[PBE0] cubic K₃Bi, -1% [110] uniaxial strain: calculated E_gap = 1.4 eV
[LDA] β-Fe₂PO₅, external pressure of 10 GPa: density of electronic states g(E) within roughly 0.4 eV on either side of the Fermi level = 0.562 states/eV per atom, highest spin moment of any atom = 3.420 μ_B; vs expt.: Fe2PO5 (Pnma) at ambient pressure: ordered moment 4.22 μB (for Fe, the larger of two iron sites, at 12.1 K)
[PET-OMat-S+D3(BJ) (machine-learned potential)] kesterite-type Cu₂ZnGeSe₄: mean atomic volume = 22 Å^3/atom; vs expt.: Cu2ZnGeSe4 (I-42m): volume 21.73 Å³/atom (diffraction)
[LDA] LaMgSi (I4₁md): ρ = 4.391 g/cm3, mean nearest-neighbour distance = 2.792 Å, lattice constant a = 4.335 Å, c lattice constant = 15.40 Å, average Mg-site bond length (3 nearest neighbors) = 2.535 Å
[PBE] ordered Sn₀.₈₇₅Ge₀.₁₂₅ (P-43m), -1.5% (110) biaxial strain: density of electronic states g(E) within roughly 0.2 eV on either side of the Fermi level = 0.088 states/eV per atom, elastic strain energy = 3.556 meV/atom, ⟨σ∥⟩ (tension positive) = -1.147 GPa
[PBE] ZnSiN2 (P3m1): c13 = 76.54 GPa, c33 = 366.4 GPa, c44 = 71.73 GPa, Hill-averaged Poisson ratio = 0.268, speed of sound (longitudinal, polycrystalline) = 7.838 km/s, polycrystalline transverse sound velocity = 4.412 km/s
[r2SCAN] ReMoO6 (P4mm), +2% uniaxial strain along [100]: density of electronic states g(E) within roughly 0.2 eV on either side of the Fermi level = 0.167 states/eV per atom
[HSE06@PBE] ZrS₂, nanosheet: E_vac − E_CBM = 4.8 eV